First-principles data

With r2SCAN+rVV10, we obtain for the (010) facet of In5P3S3 (Cm) an ionization potential (IP) of 6.08 eV. With r²SCAN, we obtain for the (10-12) facet of ZnMg2O3 (P-3m1) an ionization potential (IP) of 5.21 eV. With r²SCAN, we obtain for the (110) facet of copper(I) tetracyanoborate (CuBC4N4) (P-43m) an ionization potential (IP) of 7.28 eV. Calculations on the (100) facet of wurtzite-derived Mg2SbN3 (Cmc21) with r²SCAN yield an ionization potential (IP) of 5.06 eV. Calculations on the (110) facet of TiSi2O6 (C2/c) with r²SCAN yield an ionization potential (IP) of 7.76 eV. Measurements on the (10-10) surface of ZnO (P63mc) find an ionisation energy of 7.82 eV ((10-10) face). With r²SCAN, we obtain for the (10-10) facet of B4 zinc(II) oxide an ionization potential (IP) of 5.87 eV.